Calculated properties

Mn$_2$NiMg$_3$ (space group No. 123); MACE-MPA-0 (machine-learned potential); cell volume per atom 16.3 A^3/atom
pyrite-type GeN$_2$, -1% (001) biaxial strain; G0W0+BSE; binding energy of the lowest zero-momentum exciton 0.289 eV; real part of the complex refractive index at 589 nm with excitonic effects 2.579
Ru2NiAl2 (space group I4mm), +2.4% uniaxial strain along [001]; r2SCAN; computed bandgap 0.00 eV
NaBaCdSb (space group P42/mmc); r2SCAN; cell volume per atom 32.6 A^3/atom
SbAlO$_3$ (space group No. 160); Hartree-Fock; lowest photon energy hν with α ≥ 10 μm⁻¹ 11.24 eV; optical reflectivity at a wavelength of 589 nm 7.080 %; index of refraction n for 589 nm light 1.725; imaginary part of the refractive index at 589 nm 0.000; index of refraction n for 193 nm light 1.823; imaginary part of the refractive index at 193 nm 0.000
MgTaCo2 (space group Fm-3m), on the lattice of MgZrCo2; LAK; DOS within ~0.2 eV of E$_F$ 0.896 states/eV per atom; average Fermi velocity 2.614 10⁵ m/s; spin polarization P close to the Fermi level -28.42 %; maximum atom-resolved spin moment 1.286 Bohr magnetons
Cs$_2$MgPb (space group No. 63); MACE-MPA-0 (machine-learned potential); cell volume per atom 49.5 A^3/atom
MgTaRh$_2$ (space group No. 225); r2SCAN; cell volume per atom 15.3 A^3/atom
FeAl$_4$ (space group No. 87); OFR2; DOS within ~0.2 eV of E$_F$ 0.486 states/eV per atom
CoNi$_4$Cu$_3$ (space group No. 65); HSE06 (remark: doubtful: it relaxed to a cell whose proportions differ from the given one's by over 8%); cell volume per atom 11.9 A^3/atom
CrVTiN$_3$ (space group No. 156); PBEsol (remark: not the ground state); elastic stiffness constant C$_{13}$ 191.1 GPa; elastic stiffness constant C$_{33}$ 461.5 GPa; elastic stiffness constant C$_{44}$ 202.8 GPa; maximum atom-resolved spin moment 1.983 Bohr magnetons; isotropic Poisson ratio (VRH) 0.250; longitudinal acoustic velocity (polycrystalline average) 9.341 km s⁻¹
PtNiSi$_2$ (space group No. 6); PBEsol; DOS within ~0.4 eV of E$_F$ 0.283 states/eV per atom
MgGeF6 (space group P-31c); LDA (remark: doubtful); hole effective mass m$_h$* harmonically averaged over directions 7.321 mₑ
Ta$_3$NiO$_8$ (space group No. 8); r2SCAN; formation energy from the elements -2.66 eV atom⁻¹
CrAu$_4$ (space group No. 87), FM configuration; AM05+SOC; magnetization M 0.73 μB per atom
GeSi$_2$O$_6$ (space group No. 21), +1.6% (001) biaxial strain, out-of-plane dimension fixed; PBEsol (remark: doubtful); hole effective mass m$_h$* harmonically averaged over directions 2.820 mₑ
WSBr$_2$I$_2$ (space group No. 1); rev-vdW-DF2; formation energy from the elements -0.57 eV atom⁻¹
CaLiP (space group P63/mmc); LDA (remark: without LO-TO splitting); highest Γ-point phonon frequency 483 cm⁻¹
PbFCl-type BaFI; PBEsol; cell volume per atom 28.0 A^3/atom [lab value: volume = 28.74 Å³/atom (diffraction)]
Mg$_{14}$Si$_5$O$_{24}$ (space group No. 55), +2% (001) biaxial strain; PET-MAD-S 1.6+D3(BJ) (machine-learned potential); cell volume per atom 9.9 A^3/atom [lab value: unstrained Mg14Si5O24 (Pbam): volume = 9.72 Å³/atom (diffraction)]
Ba$_2$IrPdO$_6$ (space group No. 225); r2SCAN; formation energy from the elements -1.65 eV atom⁻¹
MgZnMo2N4 (space group P-3m1); vdW-DF-C09 (remark: doubtful: it includes the strain energy of another functional's geometry); formation energy from the elements -0.99 eV atom⁻¹
Na$_3$ClI$_2$ (space group No. 44); DD-r2SCANH; computed bandgap 6.38 eV
Pb$_7$STe$_6$ (space group No. 166), under 8 GPa; r2SCAN; volume change -12.63 %
Ba2ZnAsBi (space group Cmc21); r2SCAN; cell volume per atom 34.9 A^3/atom
CoAg$_3$Au$_2$Sn$_8$ (space group No. 6); HSE06 (remark: doubtful: it includes the strain energy of another functional's geometry); formation energy from the elements 0.05 eV atom⁻¹
Co2Pd2Ni3 (space group Cm), +4.5% shear strain between [010] and [100]; HSE06 (remark: doubtful: the cells may be in different spin or electronic states, so their differences needn't come from the stated change); DOS within ~0.2 eV of E$_F$ 0.309 states/eV per atom; spin polarization P close to the Fermi level -31.93 %; maximum atom-resolved spin moment 2.308 Bohr magnetons
HfZrTi$_2$C$_2$N$_2$ (space group No. 12); HSE06; formation energy from the elements -1.38 eV atom⁻¹
CeCuCd (space group No. 189); PBEsol (remark: doubtful); magnetization M 0.03 μB per atom
SrAuAs (space group No. 187), -2.4% (0001) biaxial strain; r2SCAN; a-axis length 4.345 Å; lattice parameter c 4.436 Å; crystallographic density D$_x$ 8.230 g/cc; average nearest-neighbor distance 2.789 Å; shortest Au–neighbor distance in the first coordination shell 2.509 Å; longest Au–neighbour distance in the first coordination sphere 2.509 Å
ThCu$_2$Sb$_2$ (space group No. 164), +1.5% (0001) biaxial strain; PBEsol; cell volume per atom 23.1 A^3/atom
Tl$_4$RuO$_4$ (space group No. 12); MACE-MPA-0 (machine-learned potential) (remark: doubtful: it relaxed to a cell whose proportions differ from the given one's by over 8%; without LO-TO splitting); highest Γ-point phonon frequency 602 cm⁻¹